formula, space group, system, method, remark, result, measured
tetragonal BiOBr, P4/nmm, "neutral Br vacancy, 24-atom cell, from the pure elements", r²SCAN+D3(BJ), -, defect formation energy 3.51 eV, -
trigonal Al1 As1 Ga2 P2, P3m1, "(11-20)-oriented surface, film thickness 5.9 Å", SevenNet-0 (machine-learned potential), -, surface energy 0.70 J m⁻², -
orthorhombic Co1 Fe2 Ni1, Pmma, "(100)-oriented surface, film thickness 7.0 Å", PBEsol, -, surface energy 2.76 J m⁻², -
tetragonal lithium indium oxide, -, "(110)-oriented surface, film thickness 4.6 Å", r²SCAN, -, ionization potential (IP) 5.17 eV, -
monoclinic As3 In6 P1 Sb2, Cm, "Sn_In (site 2 of 6), on 1 of 12 sublattice sites", r²SCAN, doubtful, electronic DOS in a window of about ±0.4 eV centered on the Fermi energy 0.384 states/eV per atom, -
TiSn3S7Se, Cm, "sheet, 1 layer", PBE+D3(BJ), -, ionization potential (IP) 6.39 eV, -
ordered W0.5Mo0.5S1.25Se0.75, -, "I_Se (site 2 of 3) in a sheet, doped with 16.7% iodine", HSEsol, doubtful, calculated widest band gap in the vicinity of the Fermi level 1.119 eV, -
zinc-blende aluminum phosphide, -, "(110)-oriented surface, film thickness 9.7 Å", PBE, doubtful: it includes the strain energy of another functional's geometry, surface energy 0.90 J m⁻², -
Nb1 S2 Se4 Te2 W3, -, atomically thin sheet, PBEsol, -, electronic DOS in a window of about ±0.4 eV centered on the Fermi energy 0.580 states/eV per atom; enthalpy of mixing from the two-dimensional end members NbW3S4Se4 and NbW3Te4Se4 of the same structure type 9.192 meV atom⁻¹, -
orthorhombic Hf1 Ru1, Cmmm, "(110) biaxial strain, ε∥ = -2%", PBEsol, -, a-axis lattice constant 4.448 Å; length of lattice vector b 4.616 Å; lattice constant c 3.145 Å, -
orthorhombic Al4 Ta1 Ti1, Amm2, -, SevenNet-l3i5 (machine-learned potential), -, compression modulus 124 GPa, -
tetragonal Co2 Fe2 Ni1 Pt1, P4/mmm, "(110)-oriented surface, film thickness 6.1 Å", PBEsol, -, electronic DOS in a window of about ±0.2 eV centered on the Fermi energy 0.951 states/eV per atom; highest spin moment of any atom 3.016 μB, -
S2 Sn1 Zn1, -, "In_Sn in a sheet, doped with 11.1% indium", PBE+D3(BJ), doubtful, ionization potential (IP) 5.37 eV, -
Cr2CGe MAX phase, -, -, LAK, -, electronic DOS in a window of about ±0.4 eV centered on the Fermi energy 0.867 states/eV per atom, -
monoclinic Mo1 Se4 Ta1, Cm, "atomically thin sheet, 1-layer slab", r²SCAN+D3(BJ), -, work function Φ 5.60 eV, -
monoclinic As2 Ge3 P4 Si3, Cm, "atomically thin sheet, 2-layer", PBE+D3(BJ), doubtful, E_vac − E_CBM 3.91 eV, -
hexagonal ordered Mo0.5W0.5Se2, P-6m2, "Bi_Se (next to 3 Mo), on 1 of 16 sublattice sites", PBE+D3(BJ), -, calculated widest band gap in the vicinity of the Fermi level 0.673 eV; calculated E_gap (HOMO-LUMO) 0.000 eV, "Mo0.5W0.5Se2 (monolayer, P63/mmc): optical gap = 1.57 eV (monolayer, 300 K, photoluminescence)"
β-gallium oxide, -, "(100)-oriented surface, film thickness 6.0 Å", HSE06@PBE, -, calculated VBM–CBM gap 3.99 eV, "bulk Ga2O3 (β, C2/m): optical gap = 4.7 eV (single crystal, (100) face, UV transmission)"
monoclinic C3 Ge2 Pb1 Si3 Sn3, Cm, -, LDA, -, atomic volume 19.0 Å^3/atom, -
trigonal Cd1 Mn1 Te2, P-3m1, "(10-10)-oriented surface, film thickness 11.0 Å", PBEsol, not the ground state; doubtful: it includes the strain energy of another functional's geometry, surface energy 0.49 J m⁻², -
orthorhombic ordered Si0.5Ge0.5, Iba2, "(100)-oriented surface, H-capped slab of thickness 13.5 Å", r²SCAN+rVV10, -, E_vac − E_CBM 4.19 eV, -
monoclinic Mo5 W2, C2/m, -, EAM (force field), -, compression modulus 293 GPa, -
monoclinic nickel trialuminide, C2/m, -, WC, -, electronic DOS in a window of about ±0.2 eV centered on the Fermi energy 0.466 states/eV per atom, -
tetragonal ordered W0.5Mo0.5GeSi, P4mm, -, PBEsol, -, electronic DOS in a window of about ±0.4 eV centered on the Fermi energy 0.189 states/eV per atom; G_Hill 169.6 GPa; Young's modulus (Voigt–Reuss–Hill average) 399.2 GPa; elastic tensor component C11 386.4 GPa; elastic tensor component C12 121.5 GPa; elastic tensor component C13 97.85 GPa, -
orthorhombic ordered Zr0.5Ti0.5Si, Pmn21, "(010)-oriented surface, film thickness 6.7 Å", r²SCAN+SOC, doubtful: it includes the strain energy of another functional's geometry, surface energy 2.52 J m⁻², -
monoclinic Pb1 S2 Zn1, Cm, "(010)-oriented surface, film thickness 3.7 Å", PBE, -, "calculated direct gap Eg,dir 2.555 eV", -
monoclinic Bi1 Sb3 Te6, Cm, "neutral Bi_Te (next to 2 Sb), 30-atom simulation cell, with respect to the elemental phases", PBE+D3(BJ), -, defect formation energy 0.11 eV, -
orthorhombic Al1 In2 N3, Cmc21, "(100)-oriented surface, film thickness 15.4 Å", PBE, -, ionization potential (IP) 5.18 eV, -
tetragonal As1 Be1 Li1, P4/nmm, "(001)-oriented surface, film thickness 18.2 Å", LDA, -, surface energy 0.42 J m⁻², -
α-strontium disilicide, -, "(001)-oriented surface, film thickness 6.5 Å", r²SCAN, -, calculated VBM–CBM gap 0.00 eV, "bulk SrSi2 (SrSi2 type, P4332): band gap = 0.04 eV (thermal gap from carrier density at 180-300 K, Hall carrier density)"
monoclinic Fe1 Ni1 Si2, P21, -, PBE, without LO-TO splitting, highest optical phonon frequency at Γ 441 1/cm, -
orthorhombic ordered Sn0.75Si0.25O2, Immm, -, r²SCAN, -, E_form -2.06 eV per atom, -